Na2MgSiO4 (Pc): calculated and measured properties

### Volume
| source | value | notes |
|---|---|---|
| r2SCAN | 12.58 Å³/atom | calculated |
| PBE | 13.07 Å³/atom | calculated |
| r2SCAN+rVV10 | 12.41 Å³/atom | calculated |
| MACE-MPA-0 (machine-learned potential) | 13.19 Å³/atom | calculated |
| the RPA on the volume (on PBEsol's orbitals) | 12.7 Å³/atom | calculated |
| HSE06 | 12.67 Å³/atom | calculated |
| experiment | 12.65 Å³/atom | diffraction |